{"compound": "orthorhombic copper cadmium germanium sulfide", "system": "gold at the cadmium position, 12.5% Au", "method": "DFT-HSE06", "calculated maximum gap around the Fermi energy [eV]": 1.621, "calculated energy of the lowest unoccupied state relative to the highest occupied state [eV]": 0.000, "lab value": "undoped Cu2CdGeS4 (Pmn21): band gap = 2.04 eV (powder, external quantum efficiency edge)"}
{"compound": "teepleite (Na₂H₄BO₄Cl)", "system": "fluorine at the chlorine position, 1 in 4", "method": "DFT-HSE06", "calculated maximum gap around the Fermi energy [eV]": 6.641, "calculated energy of the lowest unoccupied state relative to the highest occupied state [eV]": 6.641}
{"compound": "bismuth tantalum oxide (Bi₃TaO₇)", "space_group": "C222₁", "system": "neutral oxygen interstitial, 44-atom cell", "method": "DD-r2SCANH", "calculated maximum gap around the Fermi energy [eV]": 3.975, "calculated energy of the lowest unoccupied state relative to the highest occupied state [eV]": 3.975}
{"compound": "cubic Hf3N4", "space_group": "I-43d", "system": "neutral H interstitial, 28-atom cell", "method": "DFT-PBEsol", "calculated maximum gap around the Fermi energy [eV]": 0.993, "calculated energy of the lowest unoccupied state relative to the highest occupied state [eV]": 0.000, "lab value": "undoped Hf3N4 (cubic (c-Hf3N4), I-43d): band gap = 1.8 eV"}
{"compound": "sodium plutonium oxide (Na₅PuO₆)", "space_group": "C2/m", "system": "neutral oxygen vacancy (site 1 of 2), 36-atom cell", "method": "DFT-HSE06", "remark": "doubtful", "calculated maximum gap around the Fermi energy [eV]": 1.330}
{"compound": "CdHg2ZnTe4", "space_group": "P-42m", "system": "Mg substituting for Zn, 1 in 4", "method": "HISS", "calculated maximum gap around the Fermi energy [eV]": 1.255, "calculated energy of the lowest unoccupied state relative to the highest occupied state [eV]": 1.255}
{"compound": "InAl5P5Sb", "space_group": "Cm", "system": "neutral Sb-on-Al antisite (site 4 of 5), 36-atom cell", "method": "optPBE-vdW", "calculated maximum gap around the Fermi energy [eV]": 0.542, "calculated energy of the lowest unoccupied state relative to the highest occupied state [eV]": 0.542}
{"compound": "hexagonal YGaO3", "space_group": "P63cm", "system": "Se substituting for O (site 3 of 4), 1 in 18", "method": "RS-DDH", "calculated maximum gap around the Fermi energy [eV]": 4.312, "calculated energy of the lowest unoccupied state relative to the highest occupied state [eV]": 4.312}
{"compound": "magnesium cadmium zinc telluride (MgCdZn₂Te₄)", "space_group": "I4̄", "system": "neutral magnesium vacancy, 40-atom cell", "method": "DFT-r2SCAN", "calculated maximum gap around the Fermi energy [eV]": 1.824, "calculated energy of the lowest unoccupied state relative to the highest occupied state [eV]": 0.000}
{"compound": "zincblende cadmium selenide", "system": "gold at the cadmium position, 1 in 16", "method": "DFT-HSE06", "calculated maximum gap around the Fermi energy [eV]": 1.135, "calculated energy of the lowest unoccupied state relative to the highest occupied state [eV]": 0.000, "lab value": "undoped CdSe (sphalerite, F-43m): band gap = 1.7 eV (300 K, direct)"}
{"compound": "BaNiO3", "space_group": "P63mc", "method": "DFT-HSE06", "calculated maximum gap around the Fermi energy [eV]": 3.155, "calculated energy of the lowest unoccupied state relative to the highest occupied state [eV]": 3.155}
{"compound": "Mo₂SSe₃", "system": "ultrathin sheet", "method": "DFT-HSE06", "calculated maximum gap around the Fermi energy [eV]": 2.084, "calculated energy of the lowest unoccupied state relative to the highest occupied state [eV]": 2.084}
{"compound": "Au₂ZnAt₄", "space_group": "P4̄2m", "method": "DFT-r2SCAN", "calculated maximum gap around the Fermi energy [eV]": 0.509, "calculated energy of the lowest unoccupied state relative to the highest occupied state [eV]": 0.509}
{"compound": "indium gallium arsenide (InGa₇As₈)", "space_group": "Pm", "method": "DFT-HSE06", "calculated maximum gap around the Fermi energy [eV]": 1.085, "calculated energy of the lowest unoccupied state relative to the highest occupied state [eV]": 1.085}
{"compound": "BaSi₄O₉", "space_group": "P6̄c2", "system": "antimony at the silicon position (6-fold site), 1 in 8", "method": "DFT-r2SCAN", "calculated maximum gap around the Fermi energy [eV]": 2.695, "calculated energy of the lowest unoccupied state relative to the highest occupied state [eV]": 0.436}
{"compound": "yttrium scandate (YScO₃)", "space_group": "R3", "method": "DFT (LDA)", "calculated maximum gap around the Fermi energy [eV]": 4.215, "calculated energy of the lowest unoccupied state relative to the highest occupied state [eV]": 4.215, "lab value": "YScO3 (phase not stated): band gap = 5.8 eV (film, co-sputtered on Ge)"}